{"formula": "Cd3PbSe2Te2", "sg": "Cm, No. 8", "xc": "DFT-PBEsol", "bulk elastic modulus [GPa]": 32}
{"formula": "TaMnIrAl", "sg": "F-43m", "xc": "r2SCAN+rVV10", "volume [Å³ per atom]": 13.9}
{"formula": "MgSiO3", "sg": "R3c", "case": "at 3 GPa", "xc": "DFT-r2SCAN", "volume [Å³ per atom]": 8.3, "observed": "MgSiO3 (Pbca) at ambient pressure: volume = 10.43 Å³/atom (diffraction)"}
{"formula": "ZnCd2Se3", "sg": "Cc, No. 9", "xc": "evGW0@PBEsol", "computed band gap [eV]": 1.51, "observed": "ZnCd2Se3 (alloy, P63mc): band gap = 1.99 eV (295 K, photoluminescence)"}
{"formula": "SnCdAg2Br6", "sg": "R3, No. 146", "xc": "DFT-PBEsol", "calculated density [g/cm³]": 5.450, "mean NN distance [Å]": 2.775, "lattice constant a [Å]": 7.091, "c-axis length [Å]": 19.44, "mean bond length between the Ag site and its 6 nearest neighbours [Å]": 2.839}
{"formula": "Ta3W2Ti", "sg": "P3m1", "xc": "DFT-PBEsol", "basal-plane resistivity scaling figure of merit (ρ0λ) [10⁻¹⁶ Ω m²]": 7.269, "ρ0λ along c [10⁻¹⁶ Ω m²]": 8.272, "isotropic Poisson ratio (VRH)": 0.341, "speed of sound (longitudinal, polycrystalline) [km/s]": 4.564, "polycrystalline transverse sound velocity [km/s]": 2.241, "θD from elastic constants [K]": 293.7}
{"formula": "HgCdTe2", "sg": "P-4m2, No. 115", "xc": "DFT-PBEsol", "computed band gap [eV]": 0.00}
{"formula": "Ga2AlRb3O6", "sg": "C2/m, No. 12", "xc": "DFT-HSE06", "CBM effective mass [m_0]": 0.32}
{"formula": "Hg3MgSeTe3", "sg": "R3m, No. 160", "xc": "DFT-HSE06", "computed band gap [eV]": 0.70}
{"formula": "chalcopyrite CdSiAs2", "sg": "I-42d, No. 122", "xc": "DFT-HSE06", "computed band gap [eV]": 1.46, "observed": "band gap = 1.55 eV (chalcopyrite)"}
{"formula": "ZnCd5S6", "sg": "P3m1, No. 156", "xc": "DFT-PBEsol", "computed band gap [eV]": 1.07}
{"formula": "GaTi4C2Se", "sg": "P-6m2, No. 187", "xc": "r2SCAN+SOC", "mean density of states in a window of roughly ±0.2 eV centred on EF [states/eV per atom]": 0.260}